Q: What does GGA-PBEsol give for NbMo (Cmmm)?
A: The density of states N(E) averaged over approximately EF ± 0.2 eV is 0.606 states/eV per atom and the mean magnitude of the group velocity on the Fermi surface is 7.880 10⁵ m/s.

Task: estimate the GGA-PBEsol result for NiSc (Pm-3m) (+1.5% biaxial strain in the (001) plane) (remark: without LO-TO splitting).
Answer: highest optical phonon frequency at Γ 196 cm-1

Task: estimate the GGA-PBEsol result for TiTa2V5C4 (P3m1) (-3% biaxial strain in the (0001) plane).
Answer: cell volume per atom 11 Å³/atom

In the lab, unstrained GaS (P63/mmc) shows a volume of 21.57 Å³/atom (diffraction).
Q: What does PET-MAD-S 1.6+D3(BJ) (machine-learned potential) give for hexagonal gallium monosulfide (-1.5% biaxial strain parallel to (0001))?
A: The cell volume per atom is 21 Å³/atom.